Simulation summary

* MoNbS2Se2, isolated sheet: LDA calculated band gap Eg 0.00 eV
* Sc2O3 (space group Pbcn): GGA-PBEsol crystal density 4.114 g cm⁻³, mean nearest-neighbour distance 2.058 Å, cell parameter a 7.703 Å, unit-cell parameter b 5.304 Å, length of lattice vector c 5.450 Å, ⟨dNN⟩ (Sc site, 6-fold coordination) 2.123 Å; vs lab value: Sc2O3 (Ia-3): density 3.86 g/cm³ (calculated theoretical (pore-free) density)
* Ti-Co-Cu compound Ti2CoCu (space group P4/mmm): GGA-PBEsol (remark: without LO-TO splitting) highest-frequency Γ mode without LO–TO splitting 237 1/cm
* silver cobalt fluoride (Ag2CoF4) (space group Pbam): PBE+U calculated gap between occupied and unoccupied bands at the sampled k-points (may overestimate the band gap, reported as 0 below 0.1 eV) 0.89 eV
* GeCSi6 (space group Cm): BLYP DOS near EF (about ±0.2 eV) 0.027 states/eV per atom
* perovskite-type NbRbO3 (space group Amm2), uniaxial strain ∥ [001]: -2.4%: GGA-PBEsol cell parameter a 4.009 Å, unit-cell parameter b 5.792 Å, length of lattice vector c 5.681 Å, crystal density 5.700 g cm⁻³, distance from O to its farthest first-shell neighbor 2.012 Å, strain averaged over the two transverse directions 0.292 %; vs lab value: NbRbO3 (Amm2): a = 3.991, b = 5.822, c = 5.864 Å (300 K, diffraction, on the paper's own axes)
* MgZnO2 (space group P4/mmm): LDA calculated band gap Eg 1.80 eV; vs lab value: Mg0.5Zn0.5O (alloy): band gap 4.5 eV (film)
* PbAl2SnO6 (space group P4/mmm): LDA heat of formation -2.27 eV per atom
* gallium aluminum phosphide (Ga3Al2P5) (space group R3m): PET-OMat-S (machine-learned potential) (remark: without LO-TO splitting) highest-frequency Γ mode without LO–TO splitting 455 1/cm
* barium silver antimonide (Ba2AgSb) (space group Fm-3m), shear strain of +3.38% between the [110] and [001] directions: revPBE+D3(BJ) min. optical phonon freq. at Γ (imag. as negative) 63.65 1/cm
* MgGePBi (space group R3m), 4 GPa: revPBE (remark: doubtful) DOS near EF (about ±0.2 eV) 0.333 states/eV per atom
* Ni-Au-In compound NiAuIn (space group P3m1): GGA-PBE (remark: doubtful: it includes the strain energy of another functional's geometry) heat of formation -0.02 eV per atom